Simulation summary

When ordered CaZr₀.₅Ti₀.₅O₃ [Amm2] is calculated with rSCAN (remark: doubtful: it includes the strain energy of another functional's geometry), the formation energy is -3.45 eV per atom.
We ran EAM (force field) on PtCuAl [Imma] (remark: doubtful: it relaxed to a cell whose proportions differ from the given one's by over 8%) and found that its cell volume per atom is 14.4 Å³/atom.
When cinnabar (mercury(II) sulfide) is calculated with PBEsol+D3(BJ), the cell volume per atom is 20.0 Å³/atom. Measurements on it find a volume of 23.55 Å³/atom (diffraction).
When h-boron nitride (under biaxial strain of +0.75% in the (0001) plane) is calculated with DFT (LDA), the strain energy E_s is 3.313 meV per atom and the avg. in-plane stress (+ = tension) is 8.208 GPa.